PBEsol run on SrCuNiAs₂ in I4̄m2, Ge_As, 1 of 10 replaced finished: substitution energy = 0.22 eV
revPBE run on HfTiGe2Si2 in C2 (remark: doubtful: it includes the strain energy of another functional's geometry) finished: energy of formation = -0.40 eV per atom
PBEsol run on Sr₂ZrTiO₆ in I4/m finished: computed band gap = 2.71 eV
LDA run on β-molybdenum monoboride in Cmcm finished: volume = 10.0 Å³ per atom [observed: MoB (I41/amd): volume 10.23 Å³/atom (diffraction)]
PBEsol run on TaSiC₂ (101̄0) surface in P6₃mc, 13.9 Å thick film finished: density of states within about 0.2 eV of the Fermi level = 0.251 states/eV per atom
rev-vdW-DF2 run on GeSb₂Se₂Te₂ in R3m, S_Se (6-fold site), 1 of 8 replaced finished: lattice constant a = 4.143 Å, lattice constant c = 39.99 Å, mean distance from the doped site to its 6 nearest neighbours = 2.961 Å, change in volume per atom = -0.618 %
r2SCAN run on Zr2Ni in I4/mcm, neutral Ni vacancy, 24-atom cell, Ni-rich (remark: doubtful: it includes the strain energy of another functional's geometry) finished: defect formation energy = 1.73 eV
BLYP run on SrCd2PSb in P3m1, neutral Sb-on-Cd antisite (4-fold site), 30-atom cell, from the pure elements (remark: doubtful: it includes the strain energy of another functional's geometry) finished: defect formation energy = 2.25 eV
r2SCAN run on Z-phase NbCrN (100) surface, 7.5 Å thick film (remark: doubtful) finished: net moment = 0.30 μB per atom
PBE run on Cd₈S₄Se₃Te in Pm finished: energy of formation = -0.60 eV per atom
r2SCAN run on LaPtIn in P6̄2m finished: lattice constant a = 7.727 Å, lattice constant c = 4.177 Å, density = 10.35 g/cm³, mean distance to the nearest neighbour = 2.957 Å, mean distance from In to its 12 nearest neighbours = 3.234 Å [observed: a = 7.699, c = 4.133 Å (hexagonal ZrNiAl-type, 300 K, powder XRD)]
PBEsol run on CdMnSeTe in Cm, Cl_Se, 1 of 8 replaced (remark: doubtful) finished: net spin moment of the cell = 0.001 μB, largest spin moment on one atom = 3.914 μB
PBE0@PBE run on α-cristobalite-like carbon dioxide (100) surface, 4.0 Å thick film finished: electron affinity = 2.14 eV
PBEsol run on Rh₃Se₈ in R3̄ finished: energy of formation = -0.44 eV per atom
PET-OMAD-S (machine-learned potential) run on ordered Al₀.₅Ga₁.₅O₃ in Cm finished: energy of mixing from Ga2O3 and Al2O3 in the C2/m structure = -3.768 meV/atom
PBEsol run on LiBiI₄ (110) surface in Imma, 12.5 Å thick film finished: ionization potential = 5.89 eV
PBEsol+U run on TlInV₂O₆ in R3 finished: volume = 22.2 Å³ per atom
PET-OMat-S (machine-learned potential) run on Pd2GeSi in Pm finished: bulk modulus = 133 GPa
LDA run on KAlGeO4 in P31c, Bi substituting for Ge, 1 in 6 finished: net spin moment of the cell = 1 μB, largest spin moment on one atom = 0.246 μB
AM05 run on cubic SrTiO3 in Pm-3m, In substituting for Ti, 1 in 8 (remark: doubtful: it includes the strain energy of another functional's geometry) finished: substitution energy = 7.26 eV
LDA run on ordered MoSe₁.₅Te₀.₅ in Pmn2₁, Te_Se⁰ (site 2 of 3), 24-atom simulation cell, with respect to the elemental phases (remark: doubtful: it includes the strain energy of another functional's geometry) finished: defect formation energy = 0.68 eV
PBE run on Ga₂Al₃As₃Sb₂ (010) surface in Cm, 4.2 Å thick film finished: surface energy = 0.45 J/m²
AM05 run on ordered Sn₀.₅Si₀.₅C in I4̄2d, Ga_Sn, 1 of 8 replaced (remark: doubtful: it includes the strain energy of another functional's geometry) finished: substitution energy = 0.42 eV
SevenNet-0 (machine-learned potential) run on Ba₂Sr₂BiSb in Imm2 finished: energy of formation = -0.87 eV per atom
PBE run on PbTaSi₂C₂Ge₂ in P2 (remark: doubtful: the average over energy may be far from the value at the Fermi level itself, and can even change the other way) finished: density of states within about 0.4 eV of the Fermi level = 0.333 states/eV per atom
PBE run on CdZnSeTe (112̄0) surface in P3m1, 8.6 Å thick film (remark: doubtful: it includes the strain energy of another functional's geometry) finished: surface energy = 0.20 J/m²
r2SCAN run on BiSbTe₃ in C2/m finished: computed band gap = 0.00 eV
PBEsol run on Li₂TaNbO₆ in R3, W_Nb, 1 of 4 replaced finished: lattice constant a = 5.197 Å, lattice constant c = 14.16 Å, mean distance from the doped site to its 6 nearest neighbours = 1.982 Å, change in volume per atom = -0.344 %
PBE run on InGaNAs in I2₁2₁2₁, Al_In, 1 of 8 replaced finished: substitution energy = -1.17 eV
PBEsol run on nickel monoboride in Cmcm finished: volume = 7.8 Å³ per atom [observed: volume 8.02 Å³/atom (diffraction)]
rSCAN run on HfWO₄ (100) surface in P2₁, 9.8 Å thick film finished: ionization potential = 4.80 eV
HSE06+D3(BJ)-ATM run on beta-InSe in P63/mmc, sheet, 2 layers finished: computed smallest direct gap = 1.905 eV [observed: InSe (P63/mmc): band gap 1.34 eV (as the energy of the lowest free exciton, at 17 K, by optical absorption, on a single crystal)]